DFT results

Calculations on PbHgSTe (P4/mmm) with DFT-PBEsol yield a V/N of 26.9 Å³ per atom.
Calculations on Ta3V3GaGe (R3) with DFT (LDA) yield a DOS within ~0.2 eV of EF of 1.512 states/eV per atom.
With DFT-PBEsol, we obtain for a nanosheet of CrPCl an a-axis lattice constant of 3.445 angstrom, a mean NN distance of 2.333 angstrom, a distance between the outermost atomic planes of 2.575 angstrom, a shortest P nearest-neighbour distance of 2.242 angstrom and a d_max from P to its first coordination shell of 2.242 angstrom.
Calculations on In2GaPAs2 (P3m1, No. 156) with DFT-PBE yield a ΔEf of -0.25 eV per atom.
With GFN1-xTB (tight binding), we obtain for CuPt7 (Fm-3m, No. 225) a V/N of 16.8 Å³ per atom. As measured, CuPt7 (Fm-3m) has a volume of 14.77 Å³/atom (diffraction).
With PBE0@PBE, we obtain for Ba2SrWO6 (R-3) a calculated band gap Eg of 5.49 eV.
Calculations on AgIn (C2/m) (-1.5% biaxial strain in the (001) plane) with DFT (r2SCAN) yield a V/N of 20.7 Å³ per atom.
Calculations on Ga3Al3PAs5 (P3m1, No. 156) with PBE+D3 (remark: doubtful) yield an electron effective mass of 0.09 m_e.